Simulation summary

Crystal & Space group & Functional & Average volume per atom [Å³ per atom] & experiment \\
\hline
monoclinic KO$_{3}$Cl & - & DFT (r2SCAN) & 17.0 & volume 17.05 Å³/atom (diffraction) \\
Al3In & I4/mmm & DFT (PBEsol) & 18.9 & - \\
Bi$_{3}$SbS$_{2}$Te$_{3}$Se & No. 8 & optB88-vdW & 31.9 & - \\
FeCoB & No. 46 & DFT (PBE) & 8.9 & - \\
SnGeSi & No. 12 & DFT (PBEsol) & 25.4 & - \\
Ca$_{4}$Se$_{3}$SO$_{12}$ & No. 6 & DFT (PBE) & 14.9 & - \\
HfSn$_{2}$GeO$_{8}$ & No. 10 & MACE-MPA-0 (machine-learned potential) & 11.9 & - \\
Co$_{4}$Ag$_{3}$Pd & No. 166 & MACE-MPA-0 (machine-learned potential) & 14.3 & - \\
cubic perovskite KZnF3 & Pm-3m & SCAN & 13.1 & volume 13.29 Å³/atom (diffraction) \\
CoNiAl$_{2}$ & No. 123 & DFT (PBEsol) & 11.6 & - \\
WMoGeSi$_{3}$ & No. 38 & DFT (PBEsol) & 13.7 & - \\
TiNiGe & No. 62 & DFT (PBEsol) & 13.5 & - \\
GeSi3C3Sn & Pm & DFT-LDA & 13.5 & - \\
Ba$_{2}$Li$_{2}$CS & No. 187 & DFT (r2SCAN) & 21.9 & - \\
T2-MgAl$_{2}$C$_{2}$ & No. 164 & DFT (r2SCAN) & 11.4 & volume 11.49 Å³/atom (298 K, diffraction) \\
InGaPAs & Pmm2 & DFT (r2SCAN) & 24.1 & - \\